Calculated properties

YLaSiGeO7 (P1, No. 1) by DFT (PBEsol) -> a-axis lattice constant 4.821 Å, b 5.794 Å, cell parameter along the c axis 5.851 Å, D_calc 4.705 g/cc, mean nearest-neighbour (NN) spacing 1.796 Å, minimum distance from La to its nearest neighbors 2.331 Å
MoS2, sheet by DFT (PBEsol) (remark: doubtful) -> reciprocal of the direction-averaged inverse hole effective mass 2.944 mₑ
ScTaFeCo (P4mm, No. 99) by DFT (PBE) -> cell volume per atom 14.9 A^3/atom
MnGeO3 (R3c), at 2.5 GPa by DFT (PBEsol) (remark: not the ground state) -> highest spin magnetic moment among all atomic sites 4.326 Bohr magnetons; vs expt.: MnGeO3 (orthopyroxene (enstatite type), Pbca) at ambient pressure: ordered moment 4.37 μB (for Mn, 1.1 K, first Mn sublattice, neutron diffraction)
TaNbC2 (C2/m, No. 12), chemically ordered, C2/m by DFT (PBEsol) -> D_calc 11.27 g/cc, mean nearest-neighbour (NN) spacing 2.218 Å, a-axis lattice constant 16.33 Å, b 3.140 Å, cell parameter along the c axis 5.446 Å, lattice angle β of the conventional cell 109.4 degrees
dinickel germanide (Ni2Ge) (P6_3/mmc, No. 194) by DFT (LDA) -> formation energy from the elements -0.29 eV/atom; vs expt.: Ni2Ge (Pnma): formation enthalpy -110.1 kJ/mol
CsNS (Amm2, No. 38) by PBEsol+D3(BJ) -> computed band-gap energy 0.00 eV
CuCr2Se4 (Fd-3m), +1.6% uniaxial strain along [001] by DFT (PBEsol) -> D_calc 5.980 g/cc, mean nearest-neighbour (NN) spacing 2.387 Å, minimum distance from Cu to its nearest neighbors 2.349 Å, first-shell Cu bond distance (max.) 2.349 Å, average Poisson strain -0.546 %; vs expt.: unstrained CuCr2Se4 (spinel, Fd-3m): density 5.818 g/cm³ (ceramic, X-ray density)
FeCo2 (I4/mmm, No. 139) by CHGNet 0.3.0 (machine-learned potential) (remark: doubtful: it relaxed to a cell whose proportions differ from the given one's by over 8%) -> cell volume per atom 11.0 A^3/atom
Sn2PbZrO6 (Fm-3m) by DFT (PBEsol) -> formation energy from the elements -1.60 eV/atom
rock-salt indium nitride by MS2 (remark: doubtful; without LO-TO splitting) -> maximum zone-center phonon frequency (no LO-TO splitting) 291 1/cm; vs expt.: InN (F-43m): highest zone-centre phonon 457 cm⁻¹ (film, Raman scattering)
Hf2GeSiS2 (P-4m2, No. 115) by DFT (PBE) -> cell volume per atom 17.1 A^3/atom